Computed values

Compound & Space group & System & Functional & Result & lab value \\
\hline
Si$_{6}$BiGe$_{5}$ & P1 & close pair & DFT-PBEsol & lattice constant a 5.336 Å; lattice constant b 7.679 Å; lattice constant c 14.92 Å; shortest distance between the two Bi atoms 3.943 Å & - \\
In$_{3}$As$_{2}$Sb & Cm & Cd-on-In substitution (Cd$_{\mathrm{In}}$) (site 4 of 6), 16.7% Cd & DFT-PBE & lattice constant a 23.47 Å; lattice constant b 4.419 Å; lattice constant c 7.754 Å; mean distance from the doped site to its 4 nearest neighbours 2.725 Å; change in volume per atom -0.885 % & - \\
BaPbTi2O6 & I4mm & - & DFT-PBEsol & lattice constant a 5.551 Å; lattice constant c 8.218 Å & - \\
β-pentalithium aluminate & - & - & DFT-r2SCAN & lattice constant a 6.266 Å; lattice constant b 6.366 Å; lattice constant c 4.585 Å; density 2.282 g/cm³; mean distance to the nearest neighbour 1.842 Å; shortest distance between two atoms 1.760 Å & a = 6.305, b = 6.424, c = 4.623 Å (diffraction, on the paper's own axes); Li5AlO4 (phase not stated): density = 2.22 g/cm³ \\